Calculated properties

DFT (LDA) run on CuGd (Pm-3m) finished: calculated E_gap = 0.00 eV
DFT-PBEsol run on Zn2PF (P-6m2) finished: E_f = -0.84 eV/atom
DFT-PBEsol run on PtNi3 (Pm-3m), at the lattice parameters of Ni3Fe finished: electronic DOS in a window of about ±0.2 eV centered on the Fermi energy = 1.621 states/eV per atom, degree of spin polarisation around EF = -46.65 %, arithmetic mean of the Voigt and Reuss shear moduli = 138.1 GPa, E_VRH = 368.0 GPa, single-crystal elastic constant C11 = 473.3 GPa, single-crystal elastic constant C12 = 312.9 GPa
DFT-r2SCAN run on rock-salt BaSe, at 1.5 GPa finished: unit-cell edge length a = 6.593 Å, theoretical density = 5.013 g/cm3, average nearest-neighbor distance = 3.296 Å, shortest Ba–neighbor distance in the first coordination shell = 3.296 Å, d_max from Ba to its first coordination shell = 3.296 Å, change in cell volume = -3.527 % [experiment: BaSe (Fm-3m) at ambient pressure: a = 6.595 Å (quoted experimental value); BaSe (cubic, Fm-3m) at ambient pressure: density = 5.02 g/cm³ (298 K)]
GW (G₀W₀@LDA) run on Y3C2I (P-3m1) finished: calculated Eg^dir = 0.699 eV
DFT-r2SCAN run on ReVS4, free-standing 2D crystal, at the lattice parameters of MoReS4 finished: conduction band minimum below the vacuum level = 4.89 eV
PBE+D3 run on cubic ZnTe finished: arithmetic mean of the Voigt and Reuss shear moduli = 17.43 GPa, E_VRH = 46.00 GPa, single-crystal elastic constant C44 = 23.85 GPa, isotropic aggregate VS = 1.793 km s⁻¹, θD from elastic constants = 193.4 K [experiment: shear modulus = 23.4 GPa, Young's modulus = 61.1 GPa, C44 = 30.8 GPa (cubic), Debye temperature = 223 K]
DFT-r2SCAN run on NbBiBa2O6 (Amm2), at 7.5 GPa finished: unit-cell edge length a = 8.226 Å, unit cell dimension b = 6.080 Å, unit-cell edge length c = 6.135 Å, theoretical density = 7.279 g/cm3, average nearest-neighbor distance = 2.135 Å
SevenNet-l3i5 (machine-learned potential) run on NbBiLi2O6 (P4/m) (remark: without LO-TO splitting) finished: highest-frequency Γ mode without LO–TO splitting = 731 cm^-1
DFT-PBE run on FeRuSc2O6 (R3) finished: net spin moment = 0.40 Bohr magnetons per atom
DFT-PBEsol run on CrN (I4/mmm), +2.4% (100) biaxial strain, out-of-plane dimension fixed finished: calculated E_gap = 0.00 eV
PBE+D4 run on InAuTe2 (P-6m2), at 2 GPa finished: mean atomic volume = 31.5 Å³/atom
DFT-r2SCAN run on NbMoN2 (I41/amd) finished: electronic DOS in a window of about ±0.2 eV centered on the Fermi energy = 0.566 states/eV per atom
PET-OMAD-S (machine-learned potential) run on Ti3HfSi3Ge (Pm) finished: mean atomic volume = 15.4 Å³/atom
DFT-PBE run on wurtzite BAs finished: calculated E_gap = 1.14 eV [experiment: BAs (cubic (zinc blende), F-43m): band gap = 1.82 eV (single crystal, 300 K, UV-visible absorption)]
PET-MAD-S 1.6 (machine-learned potential) run on InGaSe2 (I4cm) (remark: doubtful: it includes the strain energy of another functional's geometry) finished: E_f = -0.61 eV/atom
SevenNet-l3i5 (machine-learned potential) run on SnPbGe2 (R3m) finished: arithmetic mean of the Voigt and Reuss shear moduli = 11.46 GPa, E_VRH = 31.85 GPa, single-crystal elastic constant C11 = 63.81 GPa, single-crystal elastic constant C12 = 39.91 GPa, single-crystal elastic constant C13 = 39.71 GPa, single-crystal elastic constant C33 = 68.13 GPa
DFT-PBE run on Al4Pt (C2/m), at 10 GPa finished: electronic DOS in a window of about ±0.2 eV centered on the Fermi energy = 0.310 states/eV per atom
DFT-r2SCAN run on AgCuSe (Cmcm), +5.4% shear strain between [001] and [100] finished: average nearest-neighbor distance = 2.440 Å, shortest Se–neighbor distance in the first coordination shell = 2.380 Å, d_max from Se to its first coordination shell = 2.560 Å
PET-OMAD-S (machine-learned potential) run on Ga10SrBa (P6/mmm) finished: incompressibility = 49 GPa
rSCAN run on Mo2SeTe3, free-standing 2D crystal, ε_biax = +1.5% in plane finished: electronic DOS in a window of about ±0.2 eV centered on the Fermi energy = 0.275 states/eV per atom
DFT-PBEsol run on VZrN2 (P-3m1) finished: mean atomic volume = 10.3 Å³/atom
DFT (LDA) run on GeBiSbTe4 (R-3m), at 4 GPa finished: mean atomic volume = 28.2 Å³/atom
DFT-PBE run on Ni3In2Sb2 (Cm), -1.5% biaxial strain in the (010) plane finished: unit-cell edge length a = 12.21 Å, unit cell dimension b = 4.133 Å, unit-cell edge length c = 5.212 Å, theoretical density = 8.485 g/cm3, average nearest-neighbor distance = 2.585 Å, shortest Ni–neighbor distance in the first coordination shell = 2.496 Å
DFT-PBEsol run on TaSi5C5Sn (Cm) finished: theoretical density = 5.457 g/cm3, average nearest-neighbor distance = 1.922 Å, unit-cell edge length a = 14.67 Å, unit cell dimension b = 3.113 Å, unit-cell edge length c = 7.692 Å, ∠(a, c) of the conventional cell = 120.0 degrees
PET-MAD-S 1.6 (machine-learned potential) run on HfGeSi (Fdd2) (remark: without LO-TO splitting) finished: highest-frequency Γ mode without LO–TO splitting = 315 cm^-1
HSE06@PBE run on MoWSe3Te, free-standing 2D crystal (remark: doubtful) finished: E_vac − E_VBM = 5.40 eV
AM05 run on Hf3Ti4N7 (R-3m), at 8 GPa finished: calculated E_gap = 0.00 eV
DFT-PBE run on Ga8FeLa2 (P4/mmm) finished: net spin moment = 0.00 Bohr magnetons per atom
DFT-PBE run on Ni2SeTe, free-standing 2D crystal finished: electronic DOS in a window of about ±0.2 eV centered on the Fermi energy = 1.356 states/eV per atom
PBE+D3(BJ) run on LiInPCl (R3m), at 4 GPa finished: mean atomic volume = 19.2 Å³/atom
DFT-PBEsol run on spinel Rh2MgO4, +2% (111) biaxial strain, out-of-plane dimension fixed (remark: doubtful) finished: total energy per atom referenced to zero strain = 10.24 meV/atom